First-principles data

formula, space group, system, method, result, expt.
RbCaH2F, P4/mmm, "Sb substituting for Ca, 1 in 6", hybrid DFT (HSE06), calculated largest spacing between adjacent energy levels near the Fermi level 1.520 eV; calculated highest occupied to lowest unoccupied eigenvalue gap 1.329 eV; net magnetic moment of the simulation cell (spin only) 1 Bohr magnetons; highest spin moment of any atom 0.366 Bohr magnetons, -
skutterudite IrAs₃, -, "Pb dopant on an As site, 1 in 24", hybrid DFT (HSE06), calculated largest spacing between adjacent energy levels near the Fermi level 0.489 eV; calculated highest occupied to lowest unoccupied eigenvalue gap 0.000 eV, -
Na₂PdS₂, "Cmc2₁, no. 36", "Ca dopant on a Na site (7-fold site), 1 in 12", r2SCAN+SOC, calculated largest spacing between adjacent energy levels near the Fermi level 1.141 eV; calculated highest occupied to lowest unoccupied eigenvalue gap 0.000 eV, -
β-InSe, -, -, r2SCAN0, calculated largest spacing between adjacent energy levels near the Fermi level 2.131 eV; calculated highest occupied to lowest unoccupied eigenvalue gap 2.131 eV, "band gap 1.34 eV (single crystal, 17 K, optical absorption edge)"
stannite-type Cu₂CdSiTe₄, -, "Ca dopant on a Cu site, 1 in 8", hybrid DFT (HSE06), calculated largest spacing between adjacent energy levels near the Fermi level 1.092 eV; calculated highest occupied to lowest unoccupied eigenvalue gap 0.000 eV, -
ordered SnGe₀.₅Si₁.₅N₄, "R3m, no. 160", -, hybrid DFT (HSE06), calculated largest spacing between adjacent energy levels near the Fermi level 2.969 eV; calculated highest occupied to lowest unoccupied eigenvalue gap 2.969 eV, -
Hf₂SnSe₆, -, "neutral Se monovacancy in a sheet, 36-atom cell", hybrid DFT (HSE06), calculated largest spacing between adjacent energy levels near the Fermi level 1.073 eV; calculated highest occupied to lowest unoccupied eigenvalue gap 1.073 eV, -
SnS₂, "I4̄2d, no. 122", "Bi dopant on a Sn site, 1 in 10", PBEsol+D3(BJ), calculated largest spacing between adjacent energy levels near the Fermi level 1.120 eV; calculated highest occupied to lowest unoccupied eigenvalue gap 0.215 eV, "SnS2 (P-3m1): band gap 2.21 eV (single crystal, grown by chemical vapor transport)"